First-principles data

At the PET-MAD-S 1.6 (machine-learned potential) level, the potassium rubidium mercury phosphide K3RbHgP2 [R3m] shows a formation energy of -0.49 eV per atom.

At the PBEsol level, intermetallic Mn4CoAl5 [P4/mmm] ((001) biaxial strain, ε = +1%) shows a magnetic moment of 0.88 μB per atom.

At the PBEsol level, the magnesium beryllium zinc selenide MgBeZn2Se4 [I-42m] shows a bulk modulus of 63 GPa.

According to HSE06, Ba2ZnAsBi [P21/m] (-3% biaxial strain in (010), no Poisson relaxation) has a calculated smallest direct gap of 0.749 eV, an energy relative to the unstrained cell of 13.61 meV/atom and a mean in-plane stress, positive in tension of -2.059 GPa.

At the PET-OMAD-S (machine-learned potential) level, Zr2Ir2GaAl [P-6m2] (remark: without LO-TO splitting) shows a highest zone-center phonon of 359 cm⁻¹.

According to PBEsol+DMFT, the hafnium nickel sulfide HfNi4S4 [I-42m] has a largest lasting moment of a d shell in the paramagnet of 0.514 μB, a largest instantaneous moment of a d shell of 1.055 μB and a mass enhancement of the quasiparticles of 2.865.

At the PBEsol level, intermetallic VMnAl2 [P4/mmm] shows a density of states within about 0.2 eV of the Fermi level of 0.721 states/eV per atom, a spin polarisation near the Fermi level of 1.03 %, a shear modulus (Hill average) of 67.88 GPa, a Young's modulus (Hill average) of 175.4 GPa, an elastic constant C11 of 303.8 GPa and an elastic constant C12 of 37.44 GPa.

According to r²SCAN, intermetallic Co2AgNi5 [P2] has a lattice constant a of 4.301 Å, a lattice constant b of 5.157 Å, a lattice constant c of 4.326 Å, a density of 9.421 g/cm³, a mean distance to the nearest neighbour of 2.457 Å and a β of the conventional cell of 107.4 °.

At the r²SCAN level, intermetallic Rh5RuAl6 [Cmmm] shows a formation energy of -1.14 eV per atom.

According to HSE06, the indium gallium scandium antimonide InGaSc5Sb7 [R3m] has a calculated band gap of 0.80 eV.

At the N12 level, intermetallic Li7Ni3 [C2/m] shows a formation energy of 0.15 eV per atom.

According to GW (G0W0@PBEsol), Li2PtAl [F-43m] has a density of states within about 0.2 eV of the Fermi level of 0.330 states/eV per atom and a mean Fermi velocity of 8.841 10⁵ m/s.

At the HSEsol level, CrAl5 [P-62m] shows a magnetic moment of 0.45 μB per atom.

According to mTASK, the yttrium indium aluminum nitride YIn3AlN5 [Imm2] (at the lattice parameters of ScIn3AlN5) has an electron effective mass of 0.18 electron masses.

According to MACE-MPA-0 (machine-learned potential), intermetallic Pt5Ni7 [C222] has a bulk modulus of 219 GPa.

According to SevenNet-0 (machine-learned potential), CrZrTaC3 [Imm2] has a volume of 11.2 Å³ per atom.

Experimentally, TaO2 (I41/a) has a volume of 11.31 Å³/atom (diffraction). According to HSE06, TaO2 [I41/a] has a volume of 11.7 Å³ per atom.

According to r²SCAN, intermetallic Au4Cu2Li3 [C2/m] has a density of states within about 0.2 eV of the Fermi level of 0.235 states/eV per atom.

According to GLLB-SC, the barium strontium zinc chloride BaSrZn2Cl8 [I-4] has a hole mass (harmonic mean over directions) of 1.698 m_e.

At the PET-OMAD-S (machine-learned potential) level, Ag4TeO5 [I4/m] shows a shear modulus (Hill average) of 31.73 GPa, a Young's modulus (Hill average) of 85.48 GPa, an elastic constant C11 of 114.6 GPa, an elastic constant C12 of 57.58 GPa, an elastic constant C13 of 80.02 GPa and an elastic constant C33 of 237.7 GPa.

At the r²SCAN level, Ag2SrSiS3Se [P1] shows a calculated band gap of 1.00 eV.

According to HSE06, intermetallic CaCu2Al [R-3m] has an elastic constant C13 of 16.99 GPa, an elastic constant C33 of 77.54 GPa, an elastic constant C44 of 17.56 GPa, a Poisson's ratio (Hill average) of 0.255, a longitudinal speed of sound in a polycrystal of 4.915 km/s and a transverse speed of sound in a polycrystal of 2.820 km/s.

According to HSE06, the barium indium gallium oxide BaInGaO4 [Imma] has a volume of 14.6 Å³ per atom.

According to SevenNet-l3i5 (machine-learned potential), LaPtSbO6 [P312] has a bulk modulus of 135 GPa.

At the PBEsol level, AlLaP2O6 [R-3m] shows a volume of 11.4 Å³ per atom.

At the MACE-MPA-0 (machine-learned potential) level, intermetallic CoAg [P4/nmm] shows a volume of 14.7 Å³ per atom.

According to LDA, YAgCuPb [F-43m] has a density of states within about 0.2 eV of the Fermi level of 0.317 states/eV per atom and a mean Fermi velocity of 8.710 10⁵ m/s.

At the EAM (force field) level, intermetallic Pt3Ag2Cu2 [C2/m] shows a lowest optical phonon at the zone centre (negative if imaginary) of 80.76 cm⁻¹.

At the MACE-MPA-0 (machine-learned potential) level, Ga3InBP5 [R3m] (remark: without LO-TO splitting) shows a highest zone-center phonon of 577 cm⁻¹.

According to PBEsol, the indium tin telluride In4SnTe4 [Pa-3] has an electron effective mass of 0.08 electron masses.

At the vdW-DF-cx level, Sn2NbS3Te2Se [Cm] shows a calculated band gap of 0.00 eV.

At the PET-OMat-S (machine-learned potential) level, the nickel cadmium arsenide Ni5CdAs [P4/mmm] shows a lowest optical phonon at the zone centre (negative if imaginary) of 91.85 cm⁻¹.